First-principles data

According to r2SCAN, Nb2Mo4IrPt (space group Pm) (+1.6% uniaxial strain along [010]) has an average volume per atom of 16.1 Å3/atom.
According to PET-OMAD-S (machine-learned potential), orthorhombic Ge5Si (space group #44) has an average volume per atom of 22.2 Å3/atom.
According to MACE-MPA-0 (machine-learned potential), rutile SnO2 (space group #136) (uniaxial [001] strain of -1.5%) has an average volume per atom of 12.5 Å3/atom. Experimentally, unstrained SnO2 (P42/mnm) has a volume of 11.92 Å³/atom (diffraction).
According to PET-OMat-S (machine-learned potential), monoclinic ScBAl2N4 (space group #6) has an average volume per atom of 10.2 Å3/atom.